Computed values

With PET-OMat-S (machine-learned potential), we obtain for orthorhombic Ga2AlSb3 in Imm2, no. 44 ([100] axis strained uniaxially by -2%) a V/N of 30 Å^3/atom.
Calculations on MgAgZn2 in Fm-3m with PET-MAD-S 1.6 (machine-learned potential) yield a V/N of 16 Å^3/atom.
Calculations on Mg4TiSiO8 in P3m1 with SevenNet-l3i5 (machine-learned potential) yield a V/N of 11 Å^3/atom.
With rigid-ion Morse (force field), we obtain for orthorhombic ZrSi2O6 in C222, no. 21 (+1.2% (001) biaxial strain) a V/N of 18 Å^3/atom.
Calculations on 1:2 ordered perovskite barium cobalt tantalate with PBEsol yield a V/N of 13 Å^3/atom.
With LDA, we obtain for rhombohedral KRbCd2O3 in R-3m, no. 166 (under 3 GPa) a V/N of 21 Å^3/atom.
With MACE-MPA-0 (machine-learned potential), we obtain for CsGaOTe in Pmm2 a V/N of 31 Å^3/atom.
Calculations on rhombohedral ZrTi6N7 in R-3m, no. 166 ([1-100] axis strained uniaxially by +1.5%) with PBE yield a V/N of 10 Å^3/atom.
With PBE+D3, we obtain for tetragonal MgSn2ZnO4 in I4mm, no. 107 a V/N of 17 Å^3/atom.
Calculations on Hg3Zn in Pm-3m with PBEsol yield a V/N of 21 Å^3/atom.
With PBEsol, we obtain for orthorhombic CaAl2HfO6 in Imm2, no. 44 a V/N of 10 Å^3/atom.
Calculations on monoclinic Fe3CoB4 in Pm, no. 6 ([010] axis strained uniaxially by -3.6%) with SevenNet-l3i5 (machine-learned potential) yield a V/N of 8 Å^3/atom.
With Stillinger-Weber (force field), we obtain for Zn5S4Te in R3m a V/N of 22 Å^3/atom.
With PET-OMat-S (machine-learned potential), we obtain for Mn4SiGe3 in R3 a V/N of 13 Å^3/atom.
With r²SCAN, we obtain for trigonal Nb2Ti3W3N8 in P3m1, no. 156 (+1% (0001) biaxial strain) a V/N of 10 Å^3/atom.
With SevenNet-0 (machine-learned potential), we obtain for Hf2Nb2CrN5 in R3m (-4.5% biaxial strain in the (0001) plane) a V/N of 11 Å^3/atom.
Calculations on hexagonal W3MoSe8 in P-6m2, no. 187 with rev-vdW-DF2 yield a V/N of 21 Å^3/atom.
With r²SCAN, we obtain for orthorhombic Nb3TaO8 in C222, no. 21 (under 16 GPa) a V/N of 11 Å^3/atom.
With PBE, we obtain for Ni2TeCS2 in P21 (-1% biaxial strain in the (001) plane) a V/N of 16 Å^3/atom.
Calculations on rhombohedral V2Ag4GaSi in R-3m, no. 166 with PBE yield a V/N of 16 Å^3/atom.
Calculations on beta-copper monochloride (-1% (0001) biaxial strain) with SevenNet-l3i5 (machine-learned potential) yield a V/N of 20 Å^3/atom. When unstrained CuCl (P63mc) is measured, the volume is 21.25 Å³/atom (diffraction).
With PET-OMat-S (machine-learned potential), we obtain for zincblende boron monophosphide in F-43m, no. 216 (+2.25% (001) biaxial strain) a V/N of 12 Å^3/atom. In the lab, unstrained BP (F-43m) shows a volume of 11.68 Å³/atom (diffraction).
With MACE-MPA-0 (machine-learned potential), we obtain for rhombohedral Rb2CdSe2O6 in R-3m, no. 166 a V/N of 18 Å^3/atom. Experiment gives it a volume of 17.07 Å³/atom (298 K, diffraction).
With PBE+U, we obtain for Rb3Mn2O2F7 in C2/c a V/N of 17 Å^3/atom.